Cd2SSe (P4/mmm), at 4 GPa
functional: LDA
mean density of states in a window of roughly ±0.2 eV centred on E_F: 0.155 states/eV per atom
average Fermi velocity: 4.075 10⁵ m/s

rock salt AlSb, at 0.5 GPa
functional: BLYP+SOC
remark: doubtful: it includes the strain energy of another functional's geometry
H − H_WZ: 376.4 meV atom⁻¹

rutile TiO2, +1% biaxial strain in the (001) plane, other dimensions held
functional: revPBE
calculated E_g^dir: 1.884 eV
experimental value: unstrained TiO2 (rutile, P42/mnm): smallest direct gap = 3.2 eV

SrPb3 (Pm-3m)
functional: r²SCAN
volume per atom: 31.4 Å³ per atom
experimental value: SrPb3 (P4/mmm): volume = 30.84 Å³/atom (diffraction)

Pb2TiRuO6 (Pmm2)
functional: SevenNet-0 (machine-learned potential)
remark: without LO-TO splitting
highest-frequency Γ mode without LO–TO splitting: 575 cm⁻¹

PbMgSSe (R3m)
functional: GGA-PBEsol
heat of formation: -0.91 eV atom⁻¹

GeSe, sheet, +1.5% biaxial strain in its plane
functional: PET-OMat-S (machine-learned potential)
E_strain: 2.778 meV atom⁻¹
average in-plane stress σ_2D (+ tensile, − compressive): 0.664 N/m

CoRu (P63/mmc)
functional: MACE-MPA-0 (machine-learned potential)
heat of formation: 0.18 eV atom⁻¹